DFT results

monoclinic MgCd2Se2Te (Cm)
functional: HSE06
average volume per atom: 30.4 Å³/atom

orthorhombic Ca3SiO (Imma), -1% equibiaxial strain in (001)
functional: PBEsol
average volume per atom: 19.9 Å³/atom
measured: unstrained Ca3SiO (Pnma): volume 20.98 Å³/atom (diffraction)

monoclinic CuSbS4 (C2/c)
functional: rVV10
average volume per atom: 25.5 Å³/atom

tetragonal potassium tetrabromopalladate (I4/mmm)
functional: PET-OMAD-S (machine-learned potential)
average volume per atom: 33.2 Å³/atom
measured: K2PdBr4 (P4/mmm): volume 33.79 Å³/atom (diffraction)